First-principles data

compound  space group  case  functional  result  experiment
RbPdNiF5  Imma  -  PBE+U  net magnetization 0.00 μB per atom  -
B$_6$N$_5$P  No. 155  -  rev-vdW-DF2  unit-cell edge length a 4.570 Å; cell parameter along the c axis 20.34 Å; density ρ 2.246 g/cm^3; average nearest-neighbor distance ⟨d$_{NN}$⟩ 1.500 Å  -
Ta2Re2SeTe7  P3m1  at 3 GPa  r2SCAN+rVV10  change in cell volume -6.266 %  -
Al$_2$AsSb  No. 160  +1% axial strain in the [11$\bar{2}$0] direction  PBEsol  computed band gap 0.26 eV  -
BiInGa2O6  R3  +3.6% shear strain between [1-100] and [0001]  PBE  effective mass of electrons 0.63 m_e  -
LiPt  Pm-3m  -  r2SCAN  volume per atom 12.7 Å^3/atom  LiPt (P-6m2): volume 13.62 Å³/atom (diffraction)
PbGePBr  No. 31  biaxially strained by -2% in the (010) plane  LDA  computed direct band gap 0.952 eV  -
La$_4$AgAlSn$_2$  No. 12  -  PBEsol  near-Fermi-level density of states (DOS, window half-width ≈ 0.2 eV) 0.701 states/eV per atom  -